DFT results

According to DFT-r2SCAN, raspite (PbWO4) in P21/c has an energy of formation of -2.08 eV/atom. Experimentally, PbWO4 (I41/a) has a formation enthalpy of -1121 kJ/mol (298 K, Kubaschewski's thermochemical tables).

According to DFT-r2SCAN, LuTlNa₂O₄ in P2/m (remark: the crystal is unstable) has an energy to give off O2 of 2.89 eV per molecule.

At the DFT-PBE level, NiZrGe half-Heusler shows a net moment of 0.00 μB/atom.

At the DFT-PBE level, Sc₂B₃C₅ in Pmc2₁ shows a density of 3.34 g/cm³, a cohesive energy of 7.05 eV/atom and a states at Fermi level of 0.21 per eV per atom.